Computed values

B2 PtTi / DFT-r2SCAN / atomic volume: 15.8 Å³ per atom [experiment: volume = 16.26 Å³/atom (diffraction)]
tetragonal ZnPtHfMg (space group P42/mmc, No. 131), +3.6% biaxial strain in the (001) plane, other dimensions held / DFT-HSE06 / computed bandgap: 0.00 eV
tetragonal Sn2MgO3 (space group P4mm, No. 99) / rev-vdW-DF2 / hole effective mass mh* harmonically averaged over directions: 0.904 m_e
trigonal EuZn2Sb2 (space group P-3m1, No. 164) / DFT-r2SCAN / DOS within ~0.2 eV of EF: 0.526 states/eV per atom / spin polarization P close to the Fermi level: 93.86 % / max. atomic spin moment ms: 6.553 μ_B
RbCdSbCl6 (space group P312), +2.4% biaxial strain in the (0001) plane / BLYP / computed minimum direct energy gap: 3.481 eV
orthorhombic RhCo2Fe (space group Pmm2, No. 25) / BLYP (remark: not the ground state; doubtful: it includes the strain energy of another functional's geometry) / total energy with respect to the I-4m2 structure: 2.67 meV atom⁻¹
tetragonal Fe2NbTi3 (space group P4/mmm, No. 123) / DFT-HSE06 / lowest zone-center optical phonon frequency (negative if imaginary): 132.4 1/cm
orthorhombic Rh2VTa3 (space group Fmm2, No. 42) / PET-OMat-S (machine-learned potential) (remark: without LO-TO splitting) / highest phonon wavenumber at q = 0 (without LO–TO splitting): 314 1/cm